Calculated properties

SrHfSb2Te2 [P4mm]
functional: PET-OMat-S (machine-learned potential)
bulk modulus: 45 GPa

Al2B4N5P [P3m1, trigonal]
functional: r²SCAN+rVV10
volume: 9.3 Å³/atom

AlB3N2P2, isolated sheet, -1.5% biaxial strain in its plane
functional: PET-OMat-S (machine-learned potential)
energy relative to the unstrained cell: 6.417 meV/atom
mean in-plane stress, positive in tension: -3.505 N/m

silver gallium oxide (AgGaO2) [P3m1, trigonal]
functional: LDA
mean Fermi velocity: 1.273 10⁵ m/s

intermetallic Fe3Co2Pt [P4/mmm, tetragonal], -2.25% biaxial strain in the (001) plane
functional: PBEsol
volume: 11.7 Å³/atom

cadmium metastannate (CdSnO3) [R32, rhombohedral], +3% biaxial strain in the (11-20) plane
functional: PBE
remark: doubtful: the gap is so narrow that the bands may be inverted
mean electron effective mass: 0.13 m_e

rhenium manganese indium carbide Re3Mn3In2C2 [P4mm, tetragonal], +0.5% biaxial strain in the (110) plane
functional: SevenNet-l3i5 (machine-learned potential)
remark: not the ground state
volume: 13.6 Å³/atom

t-hafnium oxide, +4.5% biaxial strain in the (001) plane, other dimensions held
functional: rev-vdW-DF2
mean electron effective mass: 0.74 m_e

gallium scandium nitride GaSc4N5 [I4/m, tetragonal], on the lattice of InSc4N5
functional: HSE03
calculated band gap: 1.50 eV

yttrium cadmium silicide YCd2Si2 [P-3m1, trigonal], on the lattice of YAl2Si2
functional: PBE
calculated band gap: 0.00 eV

Na6PBi [P-6m2, hexagonal], +2.25% biaxial strain in the (0001) plane, other dimensions held
functional: PET-OMAD-S (machine-learned potential)
lowest optical phonon at the zone centre (negative if imaginary): 52.59 cm⁻¹

beta-GaAlO3 [C2/m], +1.2% biaxial strain in the (010) plane
functional: RPBE
energy relative to the unstrained cell: 3.096 meV/atom
mean in-plane stress, positive in tension: 3.811 GPa

indium lithium oxide InLi3O2 [R-3m, rhombohedral], at 7.5 GPa
functional: PBEsol
volume: 13.3 Å³/atom

Sc2PbS4 [Pnma], -1.2% biaxial strain in the (001) plane
functional: PBEsol
lattice constant a: 11.44 Å
lattice constant b: 3.684 Å
lattice constant c: 13.73 Å
density: 4.882 g/cm³
mean distance to the nearest neighbour: 2.606 Å
shortest distance from S to its first shell of neighbours: 2.528 Å
expt.: Sc2PbS4 (Pnma): a = 11.659, b = 3.753, c = 13.693 Å (diffraction, on the paper's own axes); unstrained Sc2PbS4 (orthorhombic): density = 4.711 g/cm³ (X-ray density)

intermetallic TbCoGa5 [P4/mmm, tetragonal], +2.4% biaxial strain in the (100) plane
functional: PBE
lattice constant c: 6.963 Å
density: 7.438 g/cm³
mean distance to the nearest neighbour: 2.644 Å
shortest distance from Co to its first shell of neighbours: 2.472 Å
longest distance from Co to its first shell of neighbours: 2.534 Å
strain normal to the (100) plane: -1.153 %
expt.: unstrained TbCoGa5 (HoCoGa5 type, P4/mmm): a = 4.217, c = 6.809 Å

intermetallic SnAl2 [Pnnm, orthorhombic]
functional: PET-OMAD-S (machine-learned potential)
remark: doubtful: it relaxed to a cell whose proportions differ from the given one's by over 8%; without LO-TO splitting
highest zone-center phonon frequency: 314 cm-1

3R-tungsten disulfide
functional: rev-vdW-DF2
volume: 18.1 Å³/atom
expt.: volume = 17.74 Å³/atom (diffraction)

PbSi4C5 [R3m]
functional: PW91
hole mass (harmonic mean over directions): 0.612 m_e

Sn3PtS7Se [R3m]
functional: PBE
remark: doubtful: it includes the strain energy of another functional's geometry
formation energy: -0.37 eV/atom

ideal β-cristobalite germanium dioxide
functional: PBEsol+D3(BJ)
volume: 21.4 Å³/atom
expt.: GeO2 (P42/mnm): volume = 9.20 Å³/atom (diffraction)

Li2Be2AsSb [P-6m2, hexagonal]
functional: PET-MAD-S 1.6 (machine-learned potential)
formation energy: -0.36 eV/atom

intermetallic MgCoAu [Amm2, orthorhombic], at 10 GPa
functional: r2SCAN
density of states at the Fermi level: 0.480 states/eV per atom
spin polarisation near the Fermi level: -35.93 %
largest spin moment on one atom: 1.819 μB

cesium vanadium phosphide CsV2P2 [I4/mmm, tetragonal]
functional: PET-OMat-S (machine-learned potential)
formation energy: -0.53 eV/atom

TiAl3N4 [Pm]
functional: PBE
volume: 11.1 Å³/atom

intermetallic RuCuAl2 [P4/mmm, tetragonal]
functional: PBE
density of states within about 0.2 eV of the Fermi level: 0.310 states/eV per atom
mean Fermi velocity: 6.467 10⁵ m/s
shear modulus (Hill average): 82.56 GPa
Young's modulus (Hill average): 210.5 GPa
elastic constant C11: 244.9 GPa
elastic constant C12: 112.7 GPa

B2 PtMn [Pm-3m, cubic]
functional: SevenNet-l3i5 (machine-learned potential)
remark: not the ground state
energy relative to the P4/mmm structure: 6.87 meV/atom

B20 nickel monosilicide
functional: LDA
density of states within about 0.2 eV of the Fermi level: 0.327 states/eV per atom

cadmium mercury sulfide Cd3Hg5S8 [P3m1, trigonal]
functional: PET-MAD-S 1.6 (machine-learned potential)
remark: without LO-TO splitting
highest zone-center phonon frequency: 290 cm-1

SnSi4C5 [P3m1], at 3 GPa
functional: PBEsol
volume: 11.2 Å³/atom

GeSi5 [P2/m, monoclinic], at 3 GPa
functional: r2SCAN
lowest optical phonon at the zone centre (negative if imaginary): 81.13 cm⁻¹

indium gallium nitride InGaN2 [P-4m2, tetragonal], -0.5% biaxial strain in the (001) plane
functional: LDA
lowest optical phonon at the zone centre (negative if imaginary): 145.4 cm⁻¹

manganese silver zinc nitride Mn6AgZnN2 [P4/mmm, tetragonal]
functional: LAK
calculated band gap: 0.00 eV